Simulation summary

According to r²SCAN+SOC, rhombohedral indium trifluoride (InF3) in R-3c has a r2SCAN band gap with spin-orbit coupling of 5.13 eV. When InF3 (R-3c) is measured, the band gap is 8.2 eV. According to r²SCAN+SOC, monoclinic ZrSnS4 in C2/m has a r2SCAN band gap with spin-orbit coupling of 0.35 eV. According to r²SCAN+SOC, monoclinic RbBiClF3 in C2/m has a r2SCAN band gap with spin-orbit coupling of 4.00 eV. At the r²SCAN+SOC level, Fr2KBiF6 in Fm-3m shows a r2SCAN band gap with spin-orbit coupling of 4.48 eV. At the r²SCAN+SOC level, monoclinic Cs2SnW3O12 in C2 shows a r2SCAN band gap with spin-orbit coupling of 3.31 eV. According to r²SCAN+SOC, orthorhombic Zn2BeWN4 in Pmn2_1 has a r2SCAN band gap with spin-orbit coupling of 3.02 eV. According to r²SCAN+SOC, AgAlSnSe4 in I-4 has a r2SCAN band gap with spin-orbit coupling of 1.49 eV. Experiment gives AgAlSnSe4 (tetragonal) a band gap of 1.85 eV. At the r²SCAN+SOC level, rhombohedral Li4Ti3S8 in R-3m shows a r2SCAN band gap with spin-orbit coupling of 0.42 eV. According to r²SCAN+SOC, triclinic C36H42O2 in P-1 has a r2SCAN band gap with spin-orbit coupling of 2.03 eV. At the r²SCAN+SOC level, orthorhombic H3B3O6 in Pnma shows a r2SCAN band gap with spin-orbit coupling of 7.03 eV. At the r²SCAN+SOC level, K2Ca3Si3O10 in C2/c shows a r2SCAN band gap with spin-orbit coupling of 5.69 eV. According to r²SCAN+SOC, monoclinic Ba2CaSnSe4 in P2/m has a r2SCAN band gap with spin-orbit coupling of 1.75 eV. At the r²SCAN+SOC level, tetragonal lanthanum orthoniobate (LaNbO4) in I4_1/amd shows a r2SCAN band gap with spin-orbit coupling of 4.70 eV. As measured, LaNbO4 (monoclinic fergusonite, C2/c) has a band gap of 4.35 eV (powder, UV-vis diffuse reflectance). According to r²SCAN+SOC, rhombohedral diiridium trisulfide (Ir2S3) in R-3c has a r2SCAN band gap with spin-orbit coupling of 1.25 eV. At the r²SCAN+SOC level, monoclinic C9H14ClNO6 in C2/c shows a r2SCAN band gap with spin-orbit coupling of 3.46 eV. According to r²SCAN+SOC, half-Heusler TiIrSb has a r2SCAN band gap with spin-orbit coupling of 0.94 eV. In the lab, it shows an optical gap of 2.4 eV (diffuse reflectance). According to r²SCAN+SOC, K2S2O5 in P21/m has a r2SCAN band gap with spin-orbit coupling of 3.78 eV. According to r²SCAN+SOC, monoclinic C6H11NO3 in P2_1 has a r2SCAN band gap with spin-orbit coupling of 5.66 eV. At the r²SCAN+SOC level, tetragonal gold(III) phosphate (AuPO4) in I-4 shows a r2SCAN band gap with spin-orbit coupling of 2.02 eV. At the r²SCAN+SOC level, triclinic Ba10LaBi9O30 in P-1 shows a r2SCAN band gap with spin-orbit coupling of 0.68 eV. According to r²SCAN+SOC, CH4N5Cl in Cc has a r2SCAN band gap with spin-orbit coupling of 3.91 eV. At the r²SCAN+SOC level, C32H36N2 in P-1 shows a r2SCAN band gap with spin-orbit coupling of 1.56 eV. According to r²SCAN+SOC, Sr2NbN3 in C2/c has a r2SCAN band gap with spin-orbit coupling of 1.40 eV. According to r²SCAN+SOC, monoclinic SnGeF6 in C2/c has a r2SCAN band gap with spin-orbit coupling of 4.98 eV.